According to BEEF-vdW, B19 TiPd has a local spin moment on Ti of 0.00 μB.
At the vdW-DF2 level, perovskite YTiO₃ shows a local spin moment on Ti of 0.67 μB. In experiments on it, the ordered moment is 0.753 μB (for Ti, 2 K, neutron powder diffraction).
At the SCAN level, tetragonal TiAu₂ (space group I4/mmm) shows a local spin moment on Ti of 0.50 μB.
According to r2SCAN+rVV10, hexagonal Ti₅Si₃ (space group P6₃/mcm) has a local spin moment on Ti of 0.00 μB.
At the OFR2 level, half-Heusler TiNiSb shows a local spin moment on Ti of 0.00 μB.
According to r2SCAN, hexagonal Ti₂Ga (space group P6₃/mmc) has a local spin moment on Ti of 1.05 μB.
At the HSE06+D3 level, B19 TiPt (space group Pmma) shows a local spin moment on Ti of 0.41 μB.
At the LAK level, rhombohedral TiF₃ shows a local spin moment on Ti of 0.71 μB.